DFT results

| crystal | symmetry | system | method | remark | result | experiment |
|---|---|---|---|---|---|---|
| Sc$_2$IrCrO$_8$ | No. 65 | - | DFT-HSE06 | - | maximum spin magnetic moment on a single atom 1.203 μ_B | - |
| skippenite (Bi$_2$Se$_2$Te) | - | Ru replacing Bi, 1 in 14 | r2SCAN+rVV10 | doubtful | maximum spin magnetic moment on a single atom 0.559 μ_B | - |
| U$_2$Fe$_2$Sn (100) | No. 127 | 7.2 Å film | DFT (LDA) | doubtful: differences from other cells or methods may come from unequal k-meshes, smearings or other settings | maximum spin magnetic moment on a single atom 0.999 μ_B | - |
| KRuO3 | P21/c | (010) surface, 8.2 Å film | DFT-PBEsol | - | maximum spin magnetic moment on a single atom 0.440 μ_B | - |
| BaMnS$_2$O$_8$ | No. 148 | - | DFT-PBEsol | - | maximum spin magnetic moment on a single atom 4.362 μ_B | - |
| Mn$_2$SnS$_6$ | No. 12 | nanosheet, 1 layer | PBEsol+SOC | - | maximum spin magnetic moment on a single atom 2.947 μ_B; highest atom-resolved orbital moment m$_L$ in absolute value 0.002 μ_B | - |
| KDP-type H$_6$AsNO$_4$ | - | Sn replacing As, 1 in 4 | TASK | doubtful: the cell's symmetry or starting geometry may have kept it from a lower structure | maximum spin magnetic moment on a single atom 0.214 μ_B | - |
| VH$_4$O$_2$Cl$_2$ | No. 12 | - | TASK | not the ground state | maximum spin magnetic moment on a single atom 2.773 μ_B | - |
| Mo2VO6 | P42/mnm | (001) surface, 4.2 Å film | DFT-r2SCAN | - | maximum spin magnetic moment on a single atom 2.072 μ_B | - |
| Tl$_2$ReCl$_2$Br$_4$ (110) | No. 12 | 11.5 Å film | DFT-PBEsol | not the ground state | maximum spin magnetic moment on a single atom 1.852 μ_B | - |
| CuNi$_3$V$_4$O$_{14}$ | No. 1 | - | AM05 | - | maximum spin magnetic moment on a single atom 1.529 μ_B | - |
| VCl$_2$I | No. 63 | - | DFT-HSE06 | - | maximum spin magnetic moment on a single atom 1.860 μ_B | - |
| MgZnVO4 | Imma | - | DFT-r2SCAN | - | maximum spin magnetic moment on a single atom 0.967 μ_B | - |
| WTi$_2$O$_6$ | - | (10$\bar{1}$0) surface slab, about 13 Å thick (on the ordered crystal's own axes), with Mo for the outermost Ti | HISS | - | maximum spin magnetic moment on a single atom 1.315 μ_B | - |
| CaCr$_2$Se$_4$ | No. 10 | - | r2SCAN+rVV10 | - | maximum spin magnetic moment on a single atom 3.082 μ_B | - |
| gamma-MnO$_2$ | No. 12 | - | DFT-HSE06 | not the ground state | maximum spin magnetic moment on a single atom 2.757 μ_B | MnO2 (rutile, P42/mnm): ordered moment = 2.34 μB (for Mn, neutron scattering) |